Calculated properties

orthorhombic perovskite GdRhO3 by r2SCAN meta-GGA -> bulk modulus 205 GPa
Cs2AcF5 in Pnma by DD-r²SCANH with spin-orbit coupling -> excess of the least direct gap over the band gap by DD-r2SCANH 0.02 eV
K2GeP2 in Ibam by r²SCAN+rVV10 -> density 2.54 g/cm³, energy above competing phases -27 meV/atom, cohesive energy 3.09 eV/atom
Ac2Th2O7 in Fd-3m, (111) surface plane by r²SCAN+rVV10 (remark: may be polar) -> surface energy 1.3 J/m²
Cs3Ga3Te2S4 in C2/c, (130) surface plane by r2SCAN meta-GGA -> surface energy 0.1 J/m²
Ni2IrPt2Cu9Ga2 in P2/m by r²SCAN+rVV10 -> density 12.00 g/cm³, energy above competing phases 71 meV/atom, cohesive energy 4.70 eV/atom, states at Fermi level 0.38 per eV per atom
Ni2VPb in I4/mmm, (001) surface plane, slab: large by r2SCAN meta-GGA -> adsorption energy of H by r2SCAN -0.38 eV, adsorption energy of OH by r2SCAN 0.66 eV, adsorption energy of H less that of OH by r2SCAN -1.04 eV
Hf2Ga2N in P63/mmc, (10-11) surface by r2SCAN meta-GGA -> surface energy 1.5 J/m²
TiCoRu2Al2 in P3m1 by r2SCAN meta-GGA (remark: the magnetic order is undecided) -> largest atomic moment 0.44 μB, magnetisation 0.00 T, size of the spin polarisation at Fermi level 0.00 %, lead of parallel spins over the best other order -3 meV per magnetic atom
ZnZrS in P4/nmm by HSE06 hybrid DFT -> density 5.86 g/cm³, energy above competing phases 276 meV/atom
ordered In0.75Ga0.25Te in I-42m by r²SCAN+rVV10 -> formation energy -0.4 eV per atom
BaIr2In9 in P6/mmm by r2SCAN meta-GGA -> bulk modulus 69 GPa
ordered Ba0.5Ca0.5Pd2Si2 in P4/mmm, face: (0 0 1) by r2SCAN meta-GGA -> surface energy of the lowest termination of (001) 0.51 J/m², work function of the lowest termination of (001) 2.34 eV
orthorhombic Ni4B3 by r2SCAN meta-GGA -> volume 8 Å³ per atom [lab value: volume = 8.36 Å³/atom (diffraction)]
europium(II) metaborate in C2/c by r2SCAN meta-GGA -> shear modulus 45 GPa, Young's modulus 117 GPa
GaZr3N2 in P63/mmc, (20-21) surface plane by r2SCAN meta-GGA -> surface energy 1.7 J/m²
Ba2Ir in P-3m1 by r²SCAN+rVV10 -> density 6.10 g/cm³, cohesive energy 4.10 eV/atom, states at Fermi level 0.739 per eV per atom
tin ditelluride in Pnnm by r²SCAN+rVV10 -> density 5.95 g/cm³, energy above competing phases 110 meV/atom, cohesive energy 2.91 eV/atom, states at Fermi level 0.26 per eV per atom
zinc hexafluorostannate in Fm-3m by r²SCAN+rVV10 -> density 3.97 g/cm³, energy above competing phases 40 meV/atom, cohesive energy 3.99 eV/atom
Ca3B2N4 in Pm-3m, (100) surface plane by r²SCAN+rVV10 (remark: may be polar) -> surface energy 1.4 J/m²
KThPt4 in R-3m by r2SCAN meta-GGA -> density 14.55 g/cm³, energy above competing phases 71 meV/atom, cohesive energy 5.70 eV/atom, states at Fermi level 0.65 per eV per atom
ZnHfTeO6 in P312 by r2SCAN meta-GGA -> shear modulus 44 GPa, Young's modulus 119 GPa
Ge2Nb2O7 in P21 by HSE06 hybrid DFT -> theoretical least direct gap 2.72 eV
CdSnF6 in P42/n by r²SCAN+rVV10 -> volume 15 Å³ per atom [lab value: CdSnF6 (R-3): volume = 15.06 Å³/atom (diffraction)]